Calculated properties

[PET-OMat-S (machine-learned potential)] Ag2NaKC4N4 (space group #10) (remark: without LO-TO splitting): maximum zone-center phonon frequency (no LO-TO splitting) = 2184 cm^-1
[r2SCAN+D3(BJ)-ATM] Cs4SiGeS6 (space group #8) (remark: doubtful: it includes the strain energy of another functional's geometry): mixing enthalpy with respect to C2/m Cs2SiS3 and C2/m Cs2GeS3 = 0.793 meV/atom
[PET-OMat-S (machine-learned potential)] In3GaP3Sb (space group #8): bulk modulus K = 51 GPa
[optPBE-vdW] TaO (tantalum monoxide) (space group #129): theoretical band-gap energy = 0.00 eV
[N12] Ca2ScNbO6 (space group Fm-3m): lowest Γ-point phonon frequency excluding acoustic modes (imaginary reported as negative) = -226.8 cm^-1
[N12] Al2BAs3 (space group #156): volume per atom = 19.3 Å³ per atom
[r2SCAN+D3(BJ)-ATM] Ag3LiO2 (space group #38): volume per atom = 13.7 Å³ per atom [lab value: Ag3LiO2 (Ibam): volume 14.10 Å³/atom (diffraction)]
[SG4] Ga3Al3Ni4V2 (space group #139): N(E) within ~0.4 eV of E_F = 0.525 states/eV per atom, mixing enthalpy with respect to P4/mmm VNi2Al3 and P4/mmm VNi2Ga3 = -7.020 meV/atom